Calculated properties

According to SevenNet-0 (machine-learned potential), CaMgAsI (Pmm2) (remark: without LO-TO splitting) has a highest optical phonon frequency at Γ of 274 1/cm.
According to rev-vdW-DF2, rock-salt barium monoselenide (remark: without LO-TO splitting) has a highest optical phonon frequency at Γ of 109 1/cm. Experiment gives BaSe (Fm-3m) a highest zone-centre phonon of 100 cm⁻¹ (infrared reflection TO mode).
At the PET-OMat-S (machine-learned potential) level, a sheet of NiFePBr (-0.8% uniaxial strain in its plane, at right angles to a shortest lattice vector) (remark: without LO-TO splitting) shows a highest optical phonon frequency at Γ of 373 1/cm.
According to PBEsol, ZrSiC2 (P6_3mc, No. 186) (remark: without LO-TO splitting) has a highest optical phonon frequency at Γ of 822 1/cm.
At the MACE-MPA-0 (machine-learned potential) level, CdZnSSe (P3m1, No. 156) (with the lattice vectors of HgZnSSe) (remark: without LO-TO splitting) shows a highest optical phonon frequency at Γ of 252 1/cm.
According to SevenNet-0 (machine-learned potential), Zr6PdZn (Pm-3) (remark: without LO-TO splitting) has a highest optical phonon frequency at Γ of 164 1/cm.
At the PBEsol level, HgPbSe2 (P3m1, No. 156) (remark: without LO-TO splitting) shows a highest optical phonon frequency at Γ of 170 1/cm.
According to LDA, cubic strontium titanium oxide (Pm-3m, No. 221) (-3% strain along the [001] axis, no transverse cell relaxation) (remark: without LO-TO splitting) has a highest optical phonon frequency at Γ of 645 1/cm. When unstrained SrTiO3 (cubic perovskite, Pm-3m) is measured, the highest zone-centre phonon is 546.1 cm⁻¹ (single crystal, 300 K, FTIR reflectivity).
According to r2SCAN+D3(BJ)-ATM, sulvanite copper tantalum sulfide (remark: without LO-TO splitting) has a highest optical phonon frequency at Γ of 420 1/cm. Experiment gives Cu3TaS4 (P-43m) a highest zone-centre phonon of 413 cm⁻¹ (nanostructure, Raman).
At the PBE level, 4H-germanium (+2.25% biaxial strain parallel to (0001)) (remark: without LO-TO splitting) shows a highest optical phonon frequency at Γ of 269 1/cm. As measured, unstrained Ge (Fd-3m) has a highest zone-centre phonon of 301 cm⁻¹ (Raman spectroscopy).
According to PET-OMat-S (machine-learned potential), WSeO6 (P4/mmm, No. 123) (remark: without LO-TO splitting) has a highest optical phonon frequency at Γ of 815 1/cm.
At the PBE+D3(BJ) level, tellurium(VI) oxide (R-3c, No. 167) (under 15 GPa) (remark: without LO-TO splitting) shows a highest optical phonon frequency at Γ of 720 1/cm.
According to PET-OMat-S (machine-learned potential), Sc5NiN6 (P-3m1) (remark: without LO-TO splitting) has a highest optical phonon frequency at Γ of 622 1/cm.
At the r²SCAN level, Sn3Si5 (P-43m) (+2.4% uniaxial strain along [111]) (remark: without LO-TO splitting) shows a highest optical phonon frequency at Γ of 424 1/cm.
At the SevenNet-l3i5 (machine-learned potential) level, Pb2AlNbO6 (P4/mmm) (remark: without LO-TO splitting) shows a highest optical phonon frequency at Γ of 683 1/cm.
At the PBE level, V2MnCoP2 (R3m, No. 160) (remark: without LO-TO splitting) shows a highest optical phonon frequency at Γ of 379 1/cm.
At the PBEsol level, zinc tin nitride (R-3m, No. 166) (with the lattice vectors of ZnGeN2) (remark: without LO-TO splitting) shows a highest optical phonon frequency at Γ of 679 1/cm.
At the PBE level, GaInAsBi (R3m, No. 160) (with the lattice vectors of GaInAsSb) (remark: without LO-TO splitting) shows a highest optical phonon frequency at Γ of 236 1/cm.
According to optB88-vdW, a two-dimensional (2D) nanosheet of zirconium(IV) selenide (remark: without LO-TO splitting) has a highest optical phonon frequency at Γ of 249 1/cm.
According to PBE, In2AlP3 (I-4m2, No. 119) (remark: without LO-TO splitting) has a highest optical phonon frequency at Γ of 397 1/cm.
At the PBE level, TiSiC2 (P6_3mc, No. 186) (-3% strain applied along the [0001] axis) (remark: without LO-TO splitting) shows a highest optical phonon frequency at Γ of 815 1/cm.
At the SevenNet-l3i5 (machine-learned potential) level, TaWCo6 (P-6m2) (remark: without LO-TO splitting) shows a highest optical phonon frequency at Γ of 287 1/cm.
At the MACE-MPA-0 (machine-learned potential) level, Ti3Nb2C2N3 (R3m, No. 160) (remark: without LO-TO splitting) shows a highest optical phonon frequency at Γ of 646 1/cm.
According to PET-OMat-S (machine-learned potential), InGa2P2Sb (I-4m2, No. 119) (remark: without LO-TO splitting) has a highest optical phonon frequency at Γ of 315 1/cm.
At the PBEsol level, tantalum monoarsenide (I4_1md, No. 109) (-1.5% biaxial strain parallel to (110)) (remark: without LO-TO splitting) shows a highest optical phonon frequency at Γ of 271 1/cm. In the lab, unstrained TaAs (non-centrosymmetric body-centred tetragonal, I41md) shows a highest zone-centre phonon of 260.9 cm⁻¹ (single crystal, 300 K, polarized Raman scattering).
According to SevenNet-l3i5 (machine-learned potential), La2YLuO6 (Pm) (remark: without LO-TO splitting) has a highest optical phonon frequency at Γ of 539 1/cm.
At the r2SCAN+D3(BJ) level, germanium carbide (P6_3/mmc, No. 194) (under 1 GPa) (remark: without LO-TO splitting) shows a highest optical phonon frequency at Γ of 876 1/cm.
According to PBEsol, YGaAl2N4 (P-42m, No. 111) (with the lattice vectors of ScGaAl2N4) (remark: without LO-TO splitting) has a highest optical phonon frequency at Γ of 736 1/cm.
At the PBE level, hafnium zirconate (P-4m2, No. 115) (with the lattice vectors of HfGeO4) (remark: without LO-TO splitting) shows a highest optical phonon frequency at Γ of 723 1/cm.
At the PET-OMat-S (machine-learned potential) level, NdSe (Fm-3m) (on the lattice of NdTe) (remark: without LO-TO splitting) shows a highest optical phonon frequency at Γ of 115 1/cm.
According to PBEsol, fluorite-type purple gold (-0.75% strain applied along the [001] axis) (remark: without LO-TO splitting) has a highest optical phonon frequency at Γ of 272 1/cm.
According to r2SCAN+rVV10, tetragonal stannous oxide (remark: without LO-TO splitting) has a highest optical phonon frequency at Γ of 479 1/cm.